DFT results

- La4Ni3O10 (I4/mmm), -1.6% biaxial strain in the (001) plane: PBEsol (remark: doubtful) net magnetic moment 0.01 μB/atom
- magnesium manganese oxide MgMnO$_2$ (No. 8), on the lattice of MgCoO2: PBE net magnetic moment 0.00 μB/atom
- Fe-Pd compound FePd (No. 166), at 1.5 GPa: PBEsol net magnetic moment 1.58 μB/atom; vs experimental value: Fe0.5Pd0.5 (alloy, Fm-3m) at ambient pressure: saturation moment per atom = 1.604 μB
- yttrium manganese selenide Y$_2$MnSe$_4$ (No. 156), at 1.5 GPa: PBE net magnetic moment 0.71 μB/atom
- EuAg3Au2 (Cmmm): PBEsol net magnetic moment 1.18 μB/atom
- As1 Fe2 O5 (No. 74): PBEsol net magnetic moment 0.00 μB/atom
- Co-Cu compound Co$_3$Cu$_2$ (No. 12), +1.6% biaxial strain in the (100) plane: PBE net magnetic moment 0.98 μB/atom
- Ni3Ga (Pm-3m): r2SCAN net magnetic moment 0.23 μB/atom; vs experimental value: Ni3Ga (Pm-3m): saturation moment per atom = 0.029 μB (doped with 0.1 at.% Fe; printed per Fe atom, magnetization)
- Ag1 Cr1 Ge1 O4 (No. 180): r2SCAN net magnetic moment 0.43 μB/atom
- Fe3 Ge1 O1 S4 (No. 187), on the lattice of V3GeS4O: PBE net magnetic moment 1.26 μB/atom
- MnZnS2 (Cm), +1.5% biaxial strain in the (001) plane: PBEsol net magnetic moment 0.00 μB/atom
- Sr5Co2MoO10 (I4/mmm): r2SCAN net magnetic moment 0.41 μB/atom
- Mo3 S4 Se4 V1 (No. 156), +1% biaxial strain in the (0001) plane: LDA net magnetic moment 0.03 μB/atom
- Ni1 O4 P1 Rb1 (No. 33): PBE+U net magnetic moment 0.29 μB/atom
- Ni-Fe compound NiFe (No. 166): PBEsol net magnetic moment 1.49 μB/atom; vs experimental value: Fe0.5Ni0.5 (alloy, Fm-3m): saturation moment per atom = 1.69 μB (experimental value quoted from Swartzendruber et al.)
- ordered MnS$_{0.5}$Se$_{0.5}$ (No. 99), +1.5% biaxial strain in the (001) plane: HSE06 net magnetic moment 0.00 μB/atom
- dysprosium aluminum oxide DyAlO$_3$ (No. 167), on the lattice of PrAlO3: PBEsol net magnetic moment 1.00 μB/atom
- cesium cobalt chromium fluoride CsCoCrF$_6$ (No. 12): r2SCAN net magnetic moment 0.33 μB/atom
- NiAs-type FeTe: PBEsol net magnetic moment 0.73 μB/atom
- lead rhenium selenide PbReSe$_4$ (No. 156), at 1.5 GPa: LDA net magnetic moment 0.07 μB/atom
- CrFePt2Cd2 (R3m): RPBE (remark: not the ground state) net magnetic moment 1.25 μB/atom
- H12CuSiN2O6 (P-1): vdW-DF-C09 net magnetic moment 0.05 μB/atom
- niobium vanadium molybdenum selenide NbV$_2$MoSe$_6$ (No. 146): RPBE (remark: doubtful) net magnetic moment 0.20 μB/atom
- Na2MnF6 (Fm-3m): PBE0 net magnetic moment 0.33 μB/atom